| Crystal | Symmetry | Case | lab value | Theory | Remark | Result |
|---|---|---|---|---|---|---|
| ordered Cd0.25Hg0.25Zn0.5Te | Cm, no. 8 | - | - | DFT (PBEsol) | without LO-TO splitting | highest phonon wavenumber at q = 0 (without LO–TO splitting) 177 cm⁻¹ |
| SnC2N2S2 | P-1, no. 2 | substitutional Cl impurity at the S site (site 1 of 2), 1/8 substitution | - | r2SCAN+rVV10 | - | net spin magnetic moment per cell 1 Bohr magnetons; highest spin moment of any atom 0.302 Bohr magnetons |
| PtPd | P-6m2, no. 187 | (11-20) facet, 6.8 Å thin film | - | HSE12 | - | workfunction 4.91 eV |
| Co4Al13 | Pnnm, no. 58 | substitutional Ga impurity at the Al site (site 8 of 15), 1/78 substitution | - | MACE-MPA-0 (machine-learned potential) | - | energy of substitution 0.25 eV |
| ZrIr | Cmcm, no. 63 | (001) facet, 4.3 Å thin film | - | DFT-LDA | - | workfunction 3.63 eV |
| Ir3Ni | - | (100)-oriented film, about 8 Å thick, with platinum in place of the outermost iridium | - | DFT-LDA | - | magnetization M 0.00 Bohr magnetons per atom |
| Co | Fm-3m, no. 225 | - | Co (cubic close-packed (fcc), nanocrystalline, Fm-3m): ordered moment = 1.8 μB (film, 21.6 nm, for Co, 300 K, SQUID magnetometry) | MS0 | - | N(E) within ~0.4 eV of EF 0.692 states/eV per atom; spin polarization near EF -50.08 %; highest spin moment of any atom 1.780 Bohr magnetons |
| Ta2NbMo2S10 | Cm, no. 8 | two-dimensional structure, 2L | - | vdW-DF | - | workfunction 6.08 eV |
| ordered W0.8Mo0.2S1.2Te0.8 | Cm, no. 8 | - | - | DFT-LDA | - | electron effective mass 0.80 m0 |
| MgTi5N6 | C2/m | - | - | DFT (PBEsol) | - | N(E) within ~0.4 eV of EF 0.307 states/eV per atom |
| PtCu3 | Pm-3m | Re substituting for Pt, 1 in 8 | - | DFT (r2SCAN) | - | cell length a 3.681 Å; average distance from the dopant site to its 12 nearest neighbors 2.587 Å; relative variation of the volume per atom -0.145 % |
| ScNi | Pm-3m, no. 221 | (110) facet, 13.3 Å thin film | - | DFT (r2SCAN) | - | nearest-neighbor distance averaged over all atoms 2.628 Å; extent of the slab's atomic coordinates along the surface normal 11.24 Å; smallest interatomic separation 2.530 Å |
| GaSiTe4 | I-4, no. 82 | substitutional I impurity at the Te site, 1/20 substitution | - | vdW-DF2 | - | N(E) within ~0.4 eV of EF 0.608 states/eV per atom |
| HfZrV2C3N | P2/m | - | - | DFT (PBEsol) | - | enthalpy of formation -0.93 eV/atom |
| Ag2Al | P4/nmm, no. 129 | - | - | r2SCAN+SOC | - | volume per atom 16.8 Å3/atom |
| Pd12In3Sn | P4/mmm | Zn substituting for In (site 1 of 2), 1 in 6 | - | DFT (r2SCAN) | - | energy of substitution 0.75 eV |